* Ge2Si11Sn3 (space group Cm), neutral Sn antisite on the Ge site (SnGe) (next to 1 Si and 3 Sn), 48-atom cell, μi = μi(pure element): PET-OMat-S (machine-learned potential) energy of formation 0.6 eV
* K2Pb2PSb (space group P3m1): LDA (remark: doubtful: it includes the strain energy of another functional's geometry) formation enthalpy -0.3 eV per atom
* NbReGe4 (space group C2/m), (100) surface, 16.5 Å film: PBEsol surface energy σ 1.5 J/m^2
* Ge3Si (space group P-4m2), As-for-Si substitution (AsSi), site fraction 1/8: r2SCAN+rVV10 theoretical largest energy gap near the Fermi level 0.482 eV, theoretical highest occupied to lowest unoccupied eigenvalue gap 0.000 eV
* Si3Sn (space group P3m1), (11-20)-oriented surface, H-capped slab of thickness 4.1 Å: LDA electron affinity χ 3.0 eV
* GaP (space group C2/m), neutral interstitial P (P(i)), -1% biaxial strain in the (11-20) plane, 36-atom supercell: PBEsol (remark: doubtful) M_tot per cell 0.444 Bohr magnetons, largest atomic spin magnetic moment 0.052 Bohr magnetons
* MgSe3Zn2 (space group Imm2), (010)-oriented surface, film thickness 12.2 Å: PBEsol VBM depth below vacuum 6.0 eV
* Al2CoIr, (110)-oriented film, thickness ≈ 8 Å, Pt substituted for the outermost Al: PBE magnetic moment per atom 0.4 μ_B/atom
* MnP-type NiSi (space group Pnma): PBE volume 12 Å³/atom; vs measured: volume = 12.10 Å³/atom (diffraction)
* α-GeTe, (11-20)-oriented surface, film thickness 6.2 Å: HSE06@PBE electron affinity χ 4.2 eV; vs measured: GeTe (R3m): electron affinity = 4.2 eV (2e+20 carriers per cm³, from Al-Al2O3-GeTe junction, tunnelling)
* CClLa2 (space group R-3m), neutral vacancy on the Cl sublattice (VCl), 28-atom supercell: PBEsol mean outward relaxation of the nearest neighbours around the defect -0.009 Å, maximum host-atom displacement 0.078 Å
* Ge3SnSi2N8 (space group C2): r2SCAN (remark: doubtful: it includes the strain energy of another functional's geometry) ΔH_mix relative to Ge3Si3N8 (C2) and Ge3Sn3N8 (C2) 17.59 meV atom⁻¹